DFT results

Measurements on bulk LiNbO3 (R3c) find a smallest direct gap of 4.3 eV (single crystal, 298 K, direct transition). Calculations on a (11-20)-oriented rhombohedral LiNbO3 surface in #161 (thickness t = 10.1 Å) with PBEsol yield a theoretical smallest direct gap of 3.117 eV.

In the lab, Ga0.25Al0.75N (alloy, P63mc) shows a band gap of 5.2 eV (film, doped, 295 K, photoluminescence). With HSE06@PBE, we obtain for a (010)-oriented ordered Ga0.25Al0.75N surface in #8 (thickness t = 6.3 Å) a theoretical smallest direct gap of 3.819 eV.

With PBE, we obtain for a (010)-oriented LaYO3 surface in #11 (thickness t = 5.7 Å) a theoretical smallest direct gap of 2.646 eV.

Calculations on a (11-20)-oriented SrAlGeH surface in #156 (thickness t = 8.5 Å) with HSE06@PBE yield a theoretical smallest direct gap of 1.318 eV.

Calculations on a (11-20)-oriented YInTeSe surface in #160 (thickness t = 8.4 Å) with HSE06 yield a theoretical smallest direct gap of 1.743 eV.

Measurements on bulk MgSe (zincblende, F-43m) find a band gap of 4.0 eV. Calculations on a (11-20)-oriented B4 MgSe surface (thickness t = 10.5 Å) with r2SCAN yield a theoretical smallest direct gap of 3.487 eV.

With r2SCAN, we obtain for a (11-20)-oriented CaCd2As2 surface in #164 (thickness t = 8.7 Å) a theoretical smallest direct gap of 0.826 eV.

Calculations on a 2D sheet of PdTa2N3Br3 in #8 (thickness 1 layer) with PBE0@PBE yield a theoretical smallest direct gap of 2.646 eV.